Calculated properties

| formula | symmetry | case | theory | result | observed |
|---|---|---|---|---|---|
| Sr3Y8AgF32 | Cm | - | r²SCAN0 | calculated energy band gap 3.85 eV | - |
| (NH4)2ThW6(S2)6(S6)S2Br14 | No. 148 | - | HSE06+D3 | magnetic moment per atom 0.00 Bohr magnetons per atom | - |
| CdBeTe2 | No. 33 | carriers: holes | HSE06 | hole mass mh along the lowest-mass direction with the HSE06 hybrid functional 0.33 m₀; maximum effective mass of holes over all directions with the HSE06 hybrid functional 1.01 m₀; assured hole DOS mass mdh calculated with the HSE06 hybrid functional 0.45 m₀; HSE06 hole complexity factor 0.9; assured HSE06 complexity factor for holes 0.9; minimum same-k energy spacing between the topmost valence band and the next near the valence band maximum in HSE06 0.06 eV | - |
| Ba2Fe2As4O11 | I4/mcm | - | r²SCAN+U | magnetic moment per atom 0.00 Bohr magnetons per atom | - |
| Ca4Sm6Pt6H | No. 162 | non-spin-polarized | r2SCAN | formation energy per atom -0.95 eV atom⁻¹ | - |
| BeZrN2 | No. 8 | - | r2SCAN | mean atomic volume 11.0 Å3/atom | - |
| NiPd4Al | No. 65 | - | r2SCAN | K0 177 GPa | - |
| Pd11Ge2Te2 | Fd-3m | - | r²SCAN+rVV10 | K0 165 GPa | - |
| Ni3In2Rh3O12 | No. 146 | - | r2SCAN | maximum atomic magnetic moment μ_max 1.36 μB; magnetisation μ0M 0.17 T; absolute spin polarisation at the Fermi level 100 %; energy of the lowest non-ferromagnetic order relative to the ferromagnetic state 16.9 meV per magnetic atom | - |
| GeSe | No. 166 | - | r²SCAN+D4 | K0 31 GPa | GeSe (Pnma): bulk modulus 37.9 GPa |
| Ti6C2N | No. 136 | - | r2SCAN | K0 202 GPa | - |
| ZrCoSi | Pnma | (101) surface | r2SCAN | E_surf 1.95 J/m² | - |